DFT results

* HfSnGe2O8 (010) surface (Imm2), 9.9 Å film: HISS valence band maximum below the vacuum level 9.00 eV
* BaTiO3 (001) surface (C2/m), 6.0 Å film: r2SCAN+D3(BJ)-ATM valence band maximum below the vacuum level 5.91 eV
* rutile TiO2 (P42/mnm), (110) surface, 6.5 Å film: hybrid DFT (HSE06) valence band maximum below the vacuum level 8.50 eV [experiment: ionisation energy = 8 eV ((110) face)]
* Na2SrCoO4 (100) surface (I-4), 5.7 Å film: r2SCAN+rVV10 valence band maximum below the vacuum level 5.06 eV
* NbSn3S8, sheet: hybrid DFT (HSE06) (remark: doubtful: the k-points may have missed a band edge, or a crossing of bands) valence band maximum below the vacuum level 5.83 eV
* Cs2UO4 (100) surface (I4/mmm), 10.9 Å film: DFT (r2SCAN) valence band maximum below the vacuum level 3.46 eV
* Li3ClI2 (100) surface (Imm2), 6.4 Å film: HSE12s valence band maximum below the vacuum level 7.13 eV
* K2CuCoH6 (11-20) surface (P-3m1), 11.1 Å film: LAK valence band maximum below the vacuum level 3.21 eV
* beta-CsBiS2 (001) surface, 3.6 Å film: DFT (PBEsol) valence band maximum below the vacuum level 4.43 eV
* InGa2As3 (100) surface (C2), 12.3 Å film: SG4 valence band maximum below the vacuum level 4.70 eV
* ordered Cd0.25Zn0.75S0.5Se0.5 (010) surface (Cm), 4.0 Å film: DFT (PBEsol) valence band maximum below the vacuum level 5.90 eV
* RuSeTe (001) surface (P2_13), 12.3 Å film: HISS valence band maximum below the vacuum level 5.77 eV
* CaO4Cl2, 2D sheet: DFT (PBEsol) valence band maximum below the vacuum level 4.83 eV
* NbO2 (001) surface (P2_1/c), 5.1 Å film: vdW-DF-cx valence band maximum below the vacuum level 4.93 eV
* AuTlBr4 (C2/m), 2D sheet, 2 layers: r2SCAN+rVV10 valence band maximum below the vacuum level 6.91 eV
* Cs2NpBr6 (Fm-3m), (111) surface, 12.7 Å film: hybrid DFT (HSE06) valence band maximum below the vacuum level 7.09 eV